Calculated properties

zirconium orthosilicate (ZrSiO4) [I41/amd, no. 141], under 10 GPa by DFT (PBE) → cell volume per atom 10.7 Å³/atom [experiment: ZrSiO4 (I41/amd) at ambient pressure: volume = 10.94 Å³/atom (diffraction)]
Al3P2Sb [I-4m2, no. 119], +0.8% biaxial strain parallel to (001) by DFT (PBEsol) → out-of-plane strain normal to (001) -0.863 %
TaTiGe2 [R-3m, no. 166] by r2SCAN meta-GGA → (ρλ)_avg over directions 12.96 10⁻¹⁶ Ω m², ρ0λ within the basal plane 12.79 10⁻¹⁶ Ω m², bulk resistivity × MFP, c direction 13.32 10⁻¹⁶ Ω m², VRH Poisson's ratio 0.309, polycrystalline longitudinal elastic wave velocity vl 4.956 km/s, S-wave velocity of the polycrystalline material 2.606 km/s
zinc blende boron monoarsenide by DFT (PBEsol) → direction-averaged hole mass mh (harmonic mean) 0.228 m0, Voigt–Reuss–Hill shear modulus 127.8 GPa, Hill-averaged Young's modulus 294.3 GPa, C11 276.6 GPa, C12 72.89 GPa, C44 148.7 GPa [experiment: shear modulus = 128 GPa (zincblende, single crystal, averaged), Young's modulus = 388 GPa (cubic, single crystal), C11 = 291 GPa (single crystal, 295 K, picosecond interferometry), C12 = 79.5 GPa (zinc blende, single crystal, from C11 and literature bulk modulus), C44 = 173 GPa (single crystal, 295 K, picosecond interferometry)]
NaCl-type magnesium selenide by GW (G₀W₀@PBEsol) → calculated minimum vertical band gap 3.856 eV [experiment: MgSe (zinc blende, F-43m): band gap = 4.05 eV (300 K)]
layered lithium cobaltate by r2SCAN meta-GGA → electron effective mass m* 1.61 m0
alpha-diplatinum silicide, [100]–[001] shear strain: +3.38% by WC → density of states within about 0.2 eV of the Fermi energy 0.249 states/eV per atom, mean magnitude of the group velocity on the Fermi surface 10.44 10⁵ m/s
zinc blende ZnS [F-43m, no. 216], +1% biaxial strain parallel to (001) by DFT (PBEsol) → Voigt–Reuss–Hill shear modulus 34.53 GPa, Hill-averaged Young's modulus 90.19 GPa, strain-induced change in total energy 0.751 meV per atom, VRH Poisson's ratio 0.306, polycrystalline longitudinal elastic wave velocity vl 5.428 km/s [experiment: unstrained ZnS (cubic, F-43m): shear modulus = 31.5 GPa; unstrained ZnS (sphalerite, F-43m): Poisson's ratio = 0.29 (CVD material), longitudinal speed of sound = 5.38 km/s; unstrained ZnS (zincblende, F-43m): Young's modulus = 75 GPa]
delta′-niobium mononitride [P63/mmc, no. 194], +1% biaxial strain parallel to (0001) by DFT (PBEsol) → ρ0λ within the basal plane 23.01 10⁻¹⁶ Ω m², bulk resistivity × MFP, c direction 15.33 10⁻¹⁶ Ω m², strain-induced change in total energy 4.890 meV per atom, average of the two in-plane principal stresses (tension taken as positive) 7.208 GPa
Be [P63/mmc] by r2SCAN meta-GGA → phonon contribution to the c-axis resistivity at room temperature 3.929 uOhm cm, EPC constant λ 0.164, electron mean free path at room temperature 68.76 nm [experiment: resistivity = 3.67 μΩ cm (single crystal, along c, 273 K, 99.99 wt% pure), electron–phonon coupling constant = 0.24 (empirical value)]
yttrium diboride (YB2) [I4/mmm, no. 139], at the lattice parameters of YC2 by DFT (PBE) → density of states within about 0.2 eV of the Fermi energy 0.461 states/eV per atom, mean magnitude of the group velocity on the Fermi surface 6.003 10⁵ m/s
SnAg2Cu [Fm-3m, no. 225], at the lattice parameters of LiAg2Sn by DFT (PBEsol) → density of states within about 0.2 eV of the Fermi energy 0.218 states/eV per atom, mean magnitude of the group velocity on the Fermi surface 11.80 10⁵ m/s
YKS2 [R-3m, no. 166], +0.75% biaxial strain parallel to (0001) by SevenNet-l3i5+D3(BJ) (machine-learned potential) → cell volume per atom 25.5 Å³/atom [experiment: unstrained YKS2 (R-3m): volume = 25.54 Å³/atom (293 K, diffraction)]
zinc blende gallium(III) arsenide [F-43m, no. 216], +3% biaxial strain parallel to (001) by LAK → strain-induced change in total energy 14.85 meV per atom, average of the two in-plane principal stresses (tension taken as positive) 3.215 GPa
Y2MgB6 [R-3m] by PET-OMAD-S (machine-learned potential) → cell volume per atom 11.2 Å³/atom
zinc-blende AlAs [F-43m], +1.5% uniaxial strain along [001] by DFT (PBE) (remark: without LO-TO splitting) → highest optical phonon frequency at Γ 346 1/cm [experiment: unstrained AlAs (zinc blende, F-43m): highest zone-centre phonon = 363 cm⁻¹ (Raman)]